DFT results

BaAl4Se7 (Pc)
functional: revPBE+D3
volume: 25.3 Å³/atom
measured: volume = 25.32 Å³/atom (93 K, diffraction)

CdI2-type SnSe<sub>2</sub>
functional: rev-vdW-DF2
volume: 26.3 Å³/atom
measured: volume = 25.74 Å³/atom (diffraction)